DFT results

MACE-MPA-0 (machine-learned potential) gives monoclinic InYN2 in C2/m, no. 12 (under uniaxial strain of +1% in the [100] direction) a volume per atom of 14.1 Å³ per atom.

DFT (PBEsol) gives rhombohedral ordered In1.5Al0.5O3 in R3, no. 146 (under biaxial strain of -1.2% in the (0001) plane) a volume per atom of 11.4 Å³ per atom.

DFT-LDA gives tetragonal BiNb in I4_1md, no. 109 (under biaxial strain of -1.6% in the (001) plane) a volume per atom of 22.1 Å³ per atom.

DFT (PBE) gives monoclinic ScBN2 in Cm, no. 8 a volume per atom of 11.6 Å³ per atom.

PBE+D3(BJ) gives trigonal VWS2Se2 in P3m1, no. 156 (under biaxial strain of +2% in the (0001) plane) a volume per atom of 18.8 Å³ per atom.

DFT (PBE) predicts that tetragonal Ti2NbSr3O9 in P4/mmm, no. 123 (under biaxial strain of -3% in the (001) plane) has a volume per atom of 12.2 Å³ per atom.

Experiment gives ScN (Fm-3m) a volume of 10.94 Å³/atom (diffraction). r2SCAN meta-GGA predicts that rock-salt ScN has a volume per atom of 11.4 Å³ per atom.

WC predicts that TaNb3Bi4 in Pmm2 has a volume per atom of 22.9 Å³ per atom.

Measurements on unstrained Ta2Mg4O9 (P-3c1) find a volume of 10.82 Å³/atom (diffraction). r2SCAN meta-GGA predicts that corundum-type Ta2Mg4O9 (under biaxial strain of +2.4% in the (11-20) plane) has a volume per atom of 11.1 Å³ per atom.

PET-OMat-S+D3(BJ) (machine-learned potential) predicts that trigonal ordered GaP0.5As0.5 in P3m1, no. 156 (under uniaxial strain of +0.8% in the [0001] direction) has a volume per atom of 21.7 Å³ per atom.

MACE-MPA-0 (machine-learned potential) predicts that trigonal GeTe2 in P3_221, no. 154 has a volume per atom of 32.8 Å³ per atom.

PET-OMat-S (machine-learned potential) gives trigonal Al2Cr3Ta5C6 in P3m1, no. 156 (under biaxial strain of -1.5% in the (0001) plane) a volume per atom of 11.7 Å³ per atom.

Measurements on unstrained LuAu (Pm-3m) find a volume of 21.35 Å³/atom (diffraction). r2SCAN meta-GGA gives B2 LuAu in Pm-3m (+3% biaxial strain in the (001) plane) a volume per atom of 22.2 Å³ per atom.

In experiments on V2CdO6 (C2/m) at ambient pressure, the volume is 12.01 Å³/atom (diffraction). MACE-MPA-0 (machine-learned potential) gives cubic V2CdO6 in Fm-3m, no. 225 (under an applied pressure of 5 GPa) a volume per atom of 11.5 Å³ per atom.

As measured, Ti2N (P42/mnm) has a volume of 12.37 Å³/atom (diffraction). DFT (PBEsol) gives ε-Ti2N a volume per atom of 12.0 Å³ per atom.

PBE+D3(BJ) gives trigonal SnVS3Se in P3m1, no. 156 a volume per atom of 20.7 Å³ per atom.